Simulation summary

VFeSb [F-43m] by r²SCAN -> density 7.56 g/cm³, energy above competing phases 66 meV/atom, cohesive energy 4.09 eV/atom, states at Fermi level 0.22 per eV per atom
monoclinic SrGa₂Ge₂O₈ [No. 14] by r²SCAN+rVV10 -> volume 14.5 Å³ per atom [expt.: volume 14.68 Å³/atom (diffraction)]
tetragonal CuZn₂AlSe₄ [No. 121] by r²SCAN's bands and phonons, by Fröhlich's formula -> Fröhlich coupling α of the more strongly coupled carrier, with r2SCAN's phonons 0.7
cubic Au₂TiAl [No. 225] by r²SCAN -> shear modulus 26 GPa, Young's modulus 73 GPa